crystal & symmetry & system & theory & remark & result & observed \\
\hline
CuInNiSn2 & P3m1 & - & SG4 & - & volume 18.9 Å³ per atom & - \\
TiRu3 & Imm2 & - & mBEEF & - & volume 13.8 Å³ per atom & - \\
CsAgS3 & C2/c, no. 15 & +1% biaxial strain parallel to (001) & r²SCAN & - & volume 28.9 Å³ per atom & - \\
CsTiS2 & R3m, no. 160 & - & PBEsol+SOC & - & net spin moment 0.23 μB/atom & - \\
Mg2Ir3Ga & R-3m & - & r²SCAN & - & formation energy per atom -0.36 eV/atom & - \\
Co3Ga2In2 & R-3m, no. 166 & -0.75% biaxial strain parallel to (10-10) & PET-OMat-S (machine-learned potential) & - & volume 15.2 Å³ per atom & - \\
ZnTlN3O6 & R3, no. 146 & keeping the CdTlN3O6 lattice & HSE06 & doubtful & CBM effective mass 3.30 m_0 & - \\
Y4Li4Se3STe4 & Pm, no. 6 & - & PBEsol & - & formation energy per atom -1.47 eV/atom & - \\
CuZnO2 & P3m1 & +2% uniaxial strain along [1-100] & PBEsol & - & electronic density of states near the Fermi level (within about 0.2 eV) 0.689 states/eV per atom; mean Fermi speed 2.132 10⁵ m/s; E_strain 1.178 meV per atom & - \\
C6N6O3 & P21 & at 2 GPa & HSE06+D3 & doubtful & hole effective mass m_h* harmonically averaged over directions 3.629 m_0 & - \\
LuNi2TaO6 & R3 & - & PBEsol+U & - & computed band-gap energy 3.53 eV & - \\
2H delafossite AgAlO2 & - & - & PBEsol & - & volume 11.0 Å³ per atom & volume = 11.09 Å³/atom (diffraction) \\
NaVO2 & P2/c, no. 13 & - & GAM & doubtful: it includes the strain energy of another functional's geometry & formation energy per atom -1.60 eV/atom & - \\
TiSiO4 & Cmmm & - & HSE06 & - & ρ_calc 4.294 g cm⁻³; mean nearest-neighbor separation 1.819 Å; a 6.198 Å; lattice constant b 6.274 Å; length of lattice vector c 2.784 Å; mean distance d_avg of the 6 nearest atoms from the Ti site 1.932 Å & - \\
Co3Ni7 & Amm2, no. 38 & - & PBEsol & - & longest center-to-vertex distance in the Ni coordination polyhedron 2.470 Å & - \\
Cd2HgZn2Te5 & I-4m2 & on the lattice of Mg2HgZn2Te5 & PBEsol & - & K_0 47 GPa & - \\
MgPd5Ga2 & I4/mmm, no. 139 & - & PET-MAD-S 1.6 (machine-learned potential) & - & formation energy per atom -0.65 eV/atom & - \\
TiMn4In & F-43m, no. 216 & - & PBEsol+DMFT & - & largest local d moment surviving at long times in the paramagnet 3.028 μB; instantaneous d-shell moment (maximum over sites) 3.352 μB & - \\
Sc4CoCu3 & P4/mmm, no. 123 & -1.2% biaxial strain parallel to (001) & r²SCAN & doubtful & highest spin magnetic moment among all atomic sites 1.282 μB; E_strain 2.151 meV per atom & - \\
RuCuPtAl & F-43m, no. 216 & - & r²SCAN & - & mean Fermi speed 3.423 10⁵ m/s; degree of spin polarisation around E_F -48.28 % & - \\
Sr2AlNbO6 & P4/mmm, no. 123 & uniaxial strain ε = +2% along [001] & HSE06 & - & computed lowest direct band-gap energy E_dir 2.608 eV; E_strain 3.096 meV per atom; σ (uniaxial, tension positive) 4.236 GPa & - \\
In5GaAs2Sb4 & Cm, no. 8 & -0.5% biaxial strain parallel to (010) & r²SCAN & - & a 19.36 Å; lattice constant b 4.508 Å; length of lattice vector c 8.938 Å; ρ_calc 5.601 g cm⁻³; mean nearest-neighbor separation 2.669 Å; shortest As–neighbor distance in the first coordination shell 2.485 Å & - \\
CaPdAlGe & R3m, no. 160 & - & revTPSS & - & electronic density of states near the Fermi level (within about 0.2 eV) 0.521 states/eV per atom; mean Fermi speed 5.054 10⁵ m/s & - \\
Y6ScInN8 & P2/m, no. 10 & -1% biaxial strain parallel to (100) & r²SCAN & - & longest center-to-vertex distance in the Sc coordination polyhedron 2.371 Å; (100) out-of-plane strain 0.655 % & - \\